According to DFT (LDA), LaLuAl$_2$O$_6$ (P4/mmm) has a computed bandgap of 3.14 eV.
At the hybrid DFT (HSE06) level, Mg2HgZnS4 (Cm) (-3% biaxial strain in the (010) plane) shows an a-axis length of 12.82 Å, a unit cell dimension b of 4.116 Å, a lattice constant c of 6.759 Å, a ρ$_{calc}$ of 4.185 g/cm3, a mean nearest-neighbor separation of 2.386 Å and a shortest Zn–neighbor distance in the first coordination shell of 2.317 Å.
At the PET-OMat-S (machine-learned potential) level, Pb3AsClBr2 (P4/mmm) shows a C$_{44}$ of 7.55 GPa, a ν (Hill average) of 0.327, a longitudinal sound speed in the polycrystalline material of 2.847 km s⁻¹, a transverse acoustic velocity v$_T$ in polycrystalline form of 1.442 km s⁻¹ and a Debye temperature from elastic wave velocities of 149.0 K.
According to PET-OMAD-S+D3(BJ) (machine-learned potential), hexagonal K$_3$Bi (P6$_3$/mmc) (at 2 gigapascals) has a cell volume per atom of 35.8 A^3/atom. In experiments on K3Bi (P63/mmc) at ambient pressure, the volume is 45.17 Å³/atom (diffraction).
According to hybrid DFT (HSE06), AgZnGaSe$_3$ (Cm) has a formation energy from the elements of -0.66 eV per atom.
According to DFT-PBEsol, gamma-Cu3Sn (Fm-3m) has a cell volume per atom of 13.9 A^3/atom. Measurements on Cu3Sn (Cmcm) find a volume of 14.29 Å³/atom (293 K, diffraction).
At the DFT-PBEsol level, Sn$_3$Ge$_2$SiN$_8$ (R3m) shows a formation energy from the elements of -0.05 eV per atom.
According to r2SCAN+D3(BJ), Nb$_4$Se$_3$S$_5$ (Cm) (Cm configuration, 58% heteroatomic pairs) has a density of states within about 0.4 eV of the Fermi energy of 0.518 states/eV per atom.
According to hybrid DFT (HSE06), Mo3Pt5 (Cmmm) has a computed bandgap of 0.00 eV.
At the PET-MAD-S 1.6 (machine-learned potential) level, Y$_5$HfZn$_6$ (Immm) shows a lowest optical phonon frequency at Γ (imaginary shown as negative) of 48.84 cm-1.
At the WC level, ZrTi2N3 (I4/mmm) shows a density of states within about 0.2 eV of the Fermi energy of 0.390 states/eV per atom.
According to TM, In$_5$SnBi$_2$AsTe (P1) (remark: doubtful: it includes the strain energy of another functional's geometry) has a formation energy from the elements of 0.01 eV per atom.
At the hybrid DFT (HSE06) level, NaBrF (I4/mmm) shows an electron band mass of 0.80 m_e.
According to LDA+U, NiMoF6 (R-3) (-1.2% uniaxial strain along [0001]) has a maximum local spin moment of 1.695 Bohr magnetons.
According to GW (G₀W₀@HSE06), C$_3$H$_5$AuClN (P2$_1$/m) (at 0.5 gigapascals) has a computed minimum direct band gap of 6.052 eV.
According to GAM, MgCd5Se2Te4 (P3m1) (remark: without LO-TO splitting) has an ω$_{max}$(Γ) of 232 cm-1.
According to PET-OMat-S (machine-learned potential), CGeSi$_3$ (Imm2) has a lowest optical phonon frequency at Γ (imaginary shown as negative) of 88.77 cm-1.
At the DFT-PBEsol level, orthorhombic GeSe4SrZn (Ama2) shows a hole effective mass (harmonic mean over directions) of 0.395 m_e.
According to hybrid DFT (HSE06), NaAg$_2$AlF$_6$ (Fm$\bar{3}$m) has a computed minimum direct band gap of 4.790 eV.
According to DFT (r2SCAN), Y$_6$ScInN$_8$ (P2/m) (-1.5% (100) biaxial strain) has a strain energy E$_s$ of 7.709 meV per atom and an average of the two in-plane principal stresses (tension taken as positive) of -5.837 GPa.
At the BLYP+U+SOC level, SrMg$_2$La (Fm$\bar{3}$m) shows a computed bandgap of 0.00 eV.
According to DFT (LDA), MgGaF$_5$ (P$\bar{1}$) has a computed minimum direct band gap of 4.457 eV.
According to rVV10, C$_3$H$_5$N$_3$O$_8$ (Cmc2$_1$) (at 8 gigapascals) has a cell volume per atom of 8.1 A^3/atom. When C3H5N3O8 (Cmc21) at ambient pressure is measured, the volume is 10.48 Å³/atom (293 K, diffraction).
According to HSEsol, NiAg$_5$In$_4$ (C2/m) has a density of states within about 0.2 eV of the Fermi energy of 0.340 states/eV per atom.
According to DFT (r2SCAN), SrMg$_2$InGe (I4mm) (at 1.5 gigapascals) has an a-axis length of 4.524 Å, a lattice constant c of 12.04 Å, a ρ$_{calc}$ of 4.363 g/cm3, a mean nearest-neighbor separation of 2.858 Å, a shortest Mg–neighbor distance in the first coordination shell of 2.748 Å and a first-shell Mg bond distance (max.) of 3.199 Å.
According to DFT (r2SCAN), BaAg$_2$ZnSb (Imm2) has a computed bandgap of 0.00 eV.
According to PET-MAD-S 1.6 (machine-learned potential), HfTa$_2$W$_8$ (C2/m) has a bulk modulus B of 203 GPa.
At the hybrid DFT (HSE06) level, MnS (P6$_3$mc) (with the lattice vectors of MgS) shows a computed bandgap of 2.25 eV.
At the DFT (r2SCAN) level, Nb$_6$CuAsP (P$\bar{6}$) shows an a-axis length of 6.998 Å, a lattice constant c of 3.498 Å, a ρ$_{calc}$ of 8.135 g/cm3, a mean nearest-neighbor separation of 2.565 Å, a shortest Cu–neighbor distance in the first coordination shell of 2.515 Å and a first-shell Cu bond distance (max.) of 2.515 Å.
At the DFT-PBEsol level, YLiO$_2$ (P6$_3$/mmc) shows a mean electronic dielectric constant ε$_∞$ of 3.474, a lowest photon energy hν with α ≥ 10 μm⁻¹ of 4.341 eV, a power reflection coefficient at 589 nm of 10.76 %, a refractive index n (λ = 589 nm) of 1.976, an extinction coefficient k at 589 nm of 0.000 and a refractive index n (λ = 193 nm) of 2.043.
According to PET-OMat-S (machine-learned potential), La3AuGa5 (P-62m) has a bulk modulus B of 60 GPa.
At the DFT (r2SCAN) level, simple cubic Bi (Pm$\bar{3}$m) shows a cell volume per atom of 34.5 A^3/atom. In the lab, Bi (R-3m) shows a volume of 34.99 Å³/atom (4 K, diffraction).